First-principles data

Formula, Space group, Case, Functional, Remark, Result, expt.
Al3As2Sb, Imm2, -, PBE+D3(BJ), -, calculated minimum direct band gap 1.199 eV, -
Hf2Se3Te, Cm, "two-dimensional crystal, 2 layers", PBE+D3(BJ), doubtful, vacuum work function 4.9 eV, -
palladium, -, "(001) facet, 13.7 Å film", rVV10, -, calculated band-gap energy 0.0 eV, "bulk Pd (Fm-3m): band gap = 0 eV (a metal, no gap)"
FeCoO2, P4/mmm, "(110) surface, 4.2 Å film", revPBE, not the ground state; doubtful: it includes the strain energy of another functional's geometry, surface energy 0.3 J m-2, -
Ge2Sn, P3m1, "substitutional In impurity at the Sn site (site 2 of 2), 1 in 8", AM05, -, density of states N(E) averaged over approximately E_F ± 0.4 eV 0.139 states/eV per atom, -
GaAlAs2, P3m1, -, PBEsol, -, volume per atom 23 Å3/atom, -
Sn3PbSe4, Pm-3m, "neutral Pb-on-Se antisite (next to 6 Sn), 32-atom cell, from the pure elements", PBE, doubtful: it includes the strain energy of another functional's geometry, E_f 2.2 eV, -
W4Cr, R-3m, "(0001) facet, 9.0 Å film", PBE, -, ⟨d_NN⟩ 2.565 Å; extent of the slab's atomic coordinates along the surface normal 7.712 Å; smallest interatomic separation 2.478 Å, -
GaAlAsSb, R3m, "neutral Al-on-Ga antisite, 28-atom cell, from the pure elements", LAK, doubtful: it includes the strain energy of another functional's geometry, E_f -0.1 eV, -
HfZr2Ti3N6, C2/m, "(100) facet, 14.0 Å film", PBEsol, -, ⟨d_NN⟩ 2.096 Å; extent of the slab's atomic coordinates along the surface normal 12.38 Å; smallest interatomic separation 1.989 Å, -
β-molybdenum diboride, R-3m, -, MACE-MPA-0 (machine-learned potential), -, volume per atom 9 Å3/atom, MoB2 (P6/mmm): volume = 8.14 Å³/atom (diffraction)
GaAl7N6P2, P1, -, PBE, -, calculated largest gap near E_F 0.387 eV; calculated electronic gap between occupied and empty levels 0.387 eV, -
Hf3Ti3C2N4, Cm, "substitutional Pb impurity at the Ti site (next to 1 C and 5 N), 1 in 9", SevenNet-0 (machine-learned potential), -, ΔE_sub 6.6 eV, -
Ca2InN, Cmcm, "(001) facet, 5.0 Å film", r2SCAN, -, surface energy 0.6 J m-2, -
beta-gallium monoselenide, P63/mmc, -, r2SCAN+D3(BJ), -, calculated largest gap near E_F 1.492 eV; calculated electronic gap between occupied and empty levels 1.492 eV, band gap = 2.0 eV
Mg2AlIn, P2/m, "substitutional Zn impurity at the Al site, 1 in 8", PBE, -, density of states N(E) averaged over approximately E_F ± 0.4 eV 0.365 states/eV per atom, -
MgGeFe4O8, F-43m, "neutral Fe monovacancy, 28-atom cell", optB86b-vdW+U, -, density of states N(E) averaged over approximately E_F ± 0.4 eV 0.105 states/eV per atom; spin polarization near the Fermi level -94.19 %; net μ_spin per cell 34 Bohr magnetons; highest spin magnetic moment among all atomic sites 4.308 Bohr magnetons, -
YSc3In2N6, C2/m, -, PBEsol, -, volume per atom 12 Å3/atom, -
monoclinic zirconium(IV) oxide, P21/c, "neutral O monovacancy (4-fold site), 24-atom cell, Zr-rich", PET-OMAD-S (machine-learned potential), -, E_f 1.3 eV, -
MgSiP2O8, Amm2, "neutral P vacancy (site 1 of 2), 24-atom cell, from the pure elements", r2SCAN, doubtful, E_f 9.9 eV, -
InGaS2, P-6m2, "substitutional Cd impurity at the In site, 1 in 8", PBE+D3(BJ), -, calculated largest gap near E_F 0.701 eV; calculated electronic gap between occupied and empty levels 0.000 eV, -
dialuminum trisulfide, R-3c, -, PET-OMat-S (machine-learned potential), -, formation energy -1.0 eV per atom, "Al2S3 (P61): formation enthalpy = -172.9 kcal/mol (298 K, combustion microbomb calorimetry)"
WMo3C4, Imm2, "(100) facet, 4.3 Å film", PBEsol, -, ⟨d_NN⟩ 2.065 Å; extent of the slab's atomic coordinates along the surface normal 2.686 Å; smallest interatomic separation 2.026 Å, -
Zr2Mo2S7Br, Cm, far pair, vdW-DF-C09, doubtful, density of states N(E) averaged over approximately E_F ± 0.4 eV 0.365 states/eV per atom, -
LiAg, P63/mmc, "(10-10) surface, 10.2 Å film", PBE, -, density of states N(E) averaged over approximately E_F ± 0.2 eV 0.361 states/eV per atom, -
Cr3Fe3Ir2, P-6m2, -, LDA, -, density of states N(E) averaged over approximately E_F ± 0.4 eV 1.026 states/eV per atom, -
Ni2Cu5, C2/m, "(100) facet, 8.2 Å film", MACE-MPA-0 (machine-learned potential), -, surface energy 1.7 J m-2, -
BeZnO2, I-42d, "(110) surface, 9.1 Å film", HSE06@PBE, -, calculated band-gap energy 4.4 eV, -
Cu3Ni, Pm-3m, "(111) facet, 8.2 Å film", WC, doubtful: it includes the strain energy of another functional's geometry, surface energy 1.8 J m-2, -
Li4Zn4As3P, P-43m, -, LDA, -, calculated band-gap energy 1.0 eV, -
Sn2S3Se, Cm, -, rev-vdW-DF2, -, formation energy -0.5 eV per atom, -
LiMgVO4, Cmcm, "Zn substituting for Li, 1 in 4", PBEsol, -, net μ_spin per cell 0.996 Bohr magnetons; highest spin magnetic moment among all atomic sites 0.569 Bohr magnetons, -